DFT results

rev-vdW-DF2 run on rhombohedral PbSb2Te4 [R-3m, rhombohedral], free-standing 2D crystal, 2-layer stack finished: EA = 4.6 eV
PBEsol+D3(BJ) run on BaAg2SnS4 [I222], (001) surface, 8.3 Å film finished: EA = 3.9 eV
LDA run on rhombohedral Y2ClF(11-20) surface [R3m, rhombohedral], film 7.4 angstroms in thickness finished: EA = 2.4 eV
PBEsol run on orthorhombic Ga3P2As(010) surface [Imm2, orthorhombic], film 5.8 angstroms in thickness finished: EA = 5.0 eV
HSE06@PBE run on rhombohedral CsSbF6(11-20) surface [R-3, rhombohedral], film 11.3 angstroms in thickness finished: EA = 3.5 eV
LDA run on monoclinic ordered MgSe0.75Te0.25(010) surface [Cm, monoclinic], film 6.5 angstroms in thickness finished: EA = 3.4 eV
HSE06@PBE run on rutile SnO2(100) surface [P42/mnm, tetragonal], film 11.9 angstroms in thickness finished: EA = 6.4 eV [observed: SnO2 (P42/mnm): electron affinity 4.9 eV]
PBE run on rhombohedral Pb3Sn2S4Se(11-20) surface [R3m, rhombohedral], film 4.2 angstroms in thickness finished: EA = 3.2 eV
PBEsol run on monoclinic TiMoN2O2(001) surface [C2/m, monoclinic], film 12.6 angstroms in thickness finished: EA = 5.1 eV
HSE06 run on cubic KH(001) surface [Fm-3m, cubic], film 11.2 angstroms in thickness (remark: doubtful: the cell, or its vacuum, may be too small for this result) finished: EA = 0.8 eV
r2SCAN+D3(BJ) run on AlN, slab cut parallel to the (0001) plane, thickness of about 15 Å, with substitution of the outermost Al by In finished: EA = 2.2 eV
r2SCAN+rVV10 run on tetragonal SrBiS2F [P4/nmm, tetragonal], free-standing 2D crystal, 2-layer stack finished: EA = 4.4 eV
vdW-DF run on WS2 [P63/mmc], sheet, 1 layer finished: EA = 4.3 eV [observed: WS2 (R3m): electron affinity 3.62 eV (film, 1 layer, inverse photoemission with UPS)]
PBE run on ZrSSe, free-standing 2D crystal finished: EA = 5.2 eV
PBEsol+D3(BJ) run on MgZnO2, (001) film, about 9 Å thick ({100} on the underlying cubic axes), with Sn for the outermost Zn finished: EA = 2.8 eV
HSE06@PBE run on trigonal K2GeF6(10-10) surface [P-3m1, trigonal], film 19.5 angstroms in thickness finished: EA = 0.9 eV
PBEsol+D3(BJ) run on ferroelectric NaNO2(010) surface, film 10.8 angstroms in thickness finished: EA = 4.3 eV
HSE03 run on tetragonal In2GaAs3(100) surface [I-4m2, tetragonal], film 4.2 angstroms in thickness finished: EA = 3.7 eV
PBE run on orthorhombic GeSi5(100) surface [Imm2, orthorhombic], 3.9 Å slab, dangling bonds saturated with H finished: EA = 3.0 eV
PBEsol run on SrTe, slab cut parallel to the (110) plane, thickness of about 9 Å, with substitution of the outermost Sr by Pb finished: EA = 4.3 eV
PBEsol+D3 run on zinc-blende AlP(110) surface, film 13.5 angstroms in thickness finished: EA = 4.6 eV
PBE+D3(BJ) run on gamma-GaSe [R3m, rhombohedral], free-standing 2D crystal, 3-layer stack finished: EA = 4.1 eV [observed: GaSe (phase not stated): electron affinity 3.35 eV]
LDA run on corundum-type In2O3 [R-3c], (0001) surface, 12.1 Å film finished: EA = 5.5 eV [observed: In2O3 (Ia-3): electron affinity 4.45 eV]
BLYP+D3(BJ) run on InP, (110) film, about 12 Å thick finished: EA = 3.4 eV
PBE run on TiSiO4 [Pmn21], (100) surface, 8.5 Å film finished: EA = 4.1 eV
HSE06@PBE run on rhombohedral ordered CsBr0.5Cl0.5(11-20) surface [R-3m, rhombohedral], film 10.0 angstroms in thickness finished: EA = 1.1 eV
PBE+D3(BJ) run on c-BP(110) surface, film 11.2 angstroms in thickness finished: EA = 5.3 eV
LAK run on HfSnS4, sheet finished: EA = 6.1 eV
PBE0@PBE run on M'-type YTaO4(010) surface, film 16.6 angstroms in thickness finished: EA = 2.4 eV
HSE06 run on K6Cl5Br [P2/m], (110) surface, 7.9 Å film finished: EA = 1.7 eV
RPBE+D3 run on trigonal InGaNAs(11-20) surface [P3m1, trigonal], film 7.4 angstroms in thickness finished: EA = 4.2 eV
HSE06@PBE run on defect stannite ZnIn2Se4(101) surface [I-42m, tetragonal], film 5.1 angstroms in thickness finished: EA = 4.6 eV